{"formula": "TiPt5Sb(001)", "sg": "No. 123", "xc": "DFT (r2SCAN)", "adsorption energy of O by r2SCAN [eV]": 2.082, "adsorption energy of OOH by r2SCAN [eV]": 4.30, "adsorption energy of O less that of OOH by r2SCAN [eV]": -2.21}
{"formula": "Ta3W5", "sg": "No. 229", "case": "C interstitial defect", "xc": "DFT (r2SCAN)", "binding energy of one added C atom [eV]": -0.46, "volume that one added C atom takes up [Å³]": 8.6, "change of the cell's net moment with one C atom added [μB]": 0.00}
{"formula": "Co3Al3Si4(110)", "sg": "No. 229", "case": "without spin polarization", "xc": "DFT (r2SCAN)", "work function [eV]": 4.4}
{"formula": "PrNi2Ge2", "sg": "No. 139", "xc": "DFT (r2SCAN)", "volume [Å³ per atom]": 17, "experimental value": "volume = 16.77 Å³/atom (diffraction)"}